Q: What does r²SCAN give for tetragonal In3BP4 [P-4m2, no. 115]?
A: The volume per atom is 21.7 A^3/atom.

Q: What does PET-OMAD-S (machine-learned potential) give for hexagonal Ti4AuSnC2 [P-6m2, no. 187]?
A: The volume per atom is 14.0 A^3/atom.

Q: What does optB86b-vdW give for Ti2AlN [P63/mmc] (-1% biaxial strain in the (0001) plane)?
A: The volume per atom is 12.9 A^3/atom.

Q: What does HSE06+D3(BJ) give for MgS2O6 [R3]?
A: The volume per atom is 13.8 A^3/atom.

Task: estimate the vdW-DF2 result for SrPdFeGe2 [F222].
Answer: volume per atom 21.6 A^3/atom

Task: estimate the GGA-PBEsol result for orthorhombic ZrV2Mo3 [Cmmm, no. 65].
Answer: volume per atom 15.3 A^3/atom

Task: estimate the HSE result for tetragonal VTaO4 [I41md, no. 109].
Answer: volume per atom 11.0 A^3/atom

Q: What does GGA-PBEsol give for rhombohedral Mg2HgZn2Se5 [R3m, no. 160]?
A: The volume per atom is 25.1 A^3/atom.

Q: What does r²SCAN+rVV10 give for trigonal CoAs2O6 [P-31m, no. 162] (remark: not the ground state)?
A: The volume per atom is 9.8 A^3/atom.

Q: What does PET-OMat-S (machine-learned potential) give for monoclinic Ba3Sr3P3ICl2 [Cm, no. 8] (-3.6% (001) biaxial strain)?
A: The volume per atom is 33.7 A^3/atom.

Task: estimate the r²SCAN result for alpha-V2O5 [Pmmn] (+1.5% biaxial strain in the (100) plane).
Answer: volume per atom 13.0 A^3/atom
In experiments on unstrained V2O5 (Pmmn), the volume is 12.80 Å³/atom (292 K, diffraction).

Q: What does r²SCAN give for CsRb2WO3F3 [R3]?
A: The volume per atom is 19.7 A^3/atom.

Task: estimate the PET-OMAD-S (machine-learned potential) result for cubic YPd2Ga [Fm-3m, no. 225].
Answer: volume per atom 17.3 A^3/atom

Q: What does r²SCAN give for hexagonal Zr6FeIn2 [P-62m, no. 189]?
A: The volume per atom is 21.5 A^3/atom.

Task: estimate the vdW-DF2 result for rhombohedral Li2LuO6Cl [R-3, no. 148] (under 8 GPa).
Answer: volume per atom 10.3 A^3/atom

Q: What does GGA-PBEsol give for tetragonal AlAsS4 [I-4, no. 82]?
A: The volume per atom is 23.3 A^3/atom.

Q: What does r²SCAN give for trigonal Pt3CuAl2 [P3m1, no. 156] (+3.6% (0001) biaxial strain)?
A: The volume per atom is 15.3 A^3/atom.

Task: estimate the SevenNet-0 (machine-learned potential) result for tetragonal Na2SbO3F [I4mm, no. 107].
Answer: volume per atom 13.6 A^3/atom

Q: What does LDA give for tetragonal Zr2TiSn [P4/mmm, no. 123]?
A: The volume per atom is 19.5 A^3/atom.

Q: What does r²SCAN+D3(BJ) give for tetragonal Li2RaSiS4 [I-42m, no. 121]?
A: The volume per atom is 22.5 A^3/atom.

Task: estimate the r²SCAN result for monoclinic Y4ZrTa3As4 [C2/m, no. 12].
Answer: volume per atom 20.9 A^3/atom

Q: What does LDA give for rhombohedral Sr2AsCl [R-3m, no. 166] (+1% (0001) biaxial strain)?
A: The volume per atom is 29.0 A^3/atom.

Task: estimate the vdW-DF3-opt1 result for rhombohedral ordered SnS1.75Te0.25 [R3m, no. 160].
Answer: volume per atom 24.4 A^3/atom

Task: estimate the GGA-PBEsol result for NaCl-type HgO.
Answer: volume per atom 14.1 A^3/atom
Measurements on HgO (Imm2) find a volume of 16.13 Å³/atom (diffraction).

Task: estimate the r²SCAN result for MgBeZn2O4 [I-42m].
Answer: volume per atom 10.4 A^3/atom

Task: estimate the MACE-MPA-0 (machine-learned potential) result for rhombohedral SrMoO4 [R-3m, no. 166].
Answer: volume per atom 12.5 A^3/atom
Experimentally, SrMoO4 (I41/a) has a volume of 14.59 Å³/atom (diffraction).

Q: What does MACE-MPA-0 (machine-learned potential) give for Hg5Se3Te2 [R3m]?
A: The volume per atom is 33.5 A^3/atom.

Task: estimate the HISS result for cubic Ru2CuAl [Fm-3m, no. 225].
Answer: volume per atom 12.8 A^3/atom

Task: estimate the r²SCAN+D3(BJ) result for monoclinic BiPTe2I2 [Pm, no. 6].
Answer: volume per atom 35.3 A^3/atom

Q: What does GGA-PBEsol give for monoclinic Zr4NbV3W4 [P2/m, no. 10]?
A: The volume per atom is 17.5 A^3/atom.

Q: What does SevenNet-0 (machine-learned potential) give for monoclinic Ge2Sn2TeSSe2 [Cm, no. 8] (remark: doubtful: it relaxed to a cell whose proportions differ from the given one's by over 8%)?
A: The volume per atom is 27.8 A^3/atom.

Q: What does HISS give for AlB2-type MnB2 [P6/mmm]?
A: The volume per atom is 8.5 A^3/atom.
Experiment gives it a volume of 7.93 Å³/atom (diffraction).